Computed values

| formula | symmetry | case | functional | remark | result | expt. |
|---|---|---|---|---|---|---|
| PbNi$_{3}$SnS$_{2}$ | #166 | +2.4% biaxial strain parallel to (0001) | SevenNet-l3i5 (machine-learned potential) | - | strain-induced change in total energy 4.256 meV atom⁻¹; mean biaxial stress (tension positive) 1.669 GPa | - |
| Cs$_{2}$Pb$_{2}$Cl$_{3}$Br$_{3}$ | #115 | - | DFT (PBEsol) | - | directionally averaged hole effective mass (harmonic mean) 0.154 m_0 | - |
| Sc2GaY2N5 | I4/mmm | +0.5% uniaxial strain along [100] | LAK | - | average volume per atom 12.9 Å3/atom | - |
| Ge$_{3}$Si | #156 | uniaxial [1$\bar{1}$00] strain of +1.2% | DFT (PBEsol) | - | average strain perpendicular to the loading direction -0.241 % | - |
| Si$_{3}$CGe$_{2}$ | #156 | - | DFT (PBEsol) | - | average volume per atom 17.3 Å3/atom | - |
| cubic CsMnF$_{3}$ | #221 | - | WC | - | largest on-site spin moment 4.293 Bohr magnetons | ordered moment 4.77 μB (for Mn, 10 K, neutron powder diffraction) |
| Pt | - | - | DFT (PBEsol) | - | average volume per atom 15.0 Å3/atom | volume 15.08 Å³/atom (diffraction) |
| Cu$_{2}$InGaO$_{4}$ | #164 | - | WC | - | average electron effective mass 0.43 m_0 | - |
| La$_{2}$FeSiO$_{6}$ | #2 | - | PW91 | not the ground state; doubtful: it includes the strain energy of another functional's geometry | enthalpy of formation -2.81 eV/atom | - |
| ScAlN$_{2}$ | #12 | -0.8% biaxial strain parallel to (010) | DFT (PBEsol) | - | static dielectric constant ε$_{0}$ 37.3 | - |
| Pd$_{2}$HgAg | #12 | -2% biaxial strain parallel to (010) | MACE-MPA-0 (machine-learned potential) | - | strain-induced change in total energy 6.526 meV atom⁻¹; mean biaxial stress (tension positive) -2.941 GPa | - |
| VNb2N3 | C2/m | - | DFT (PBE) | - | D(E) averaged from about 0.4 eV below to about 0.4 eV above E$_{F}$ 0.573 states/eV per atom | - |